Benchmark for TlPd5As (P4/mmm)

Lattice constant a. Calculations give 4.037 Å with r²SCAN. Measurements give 4.001 Å (powder XRD).

Lattice constant c. Calculations give 7.116 Å with r²SCAN. In the lab it is 7.043 Å (powder XRD).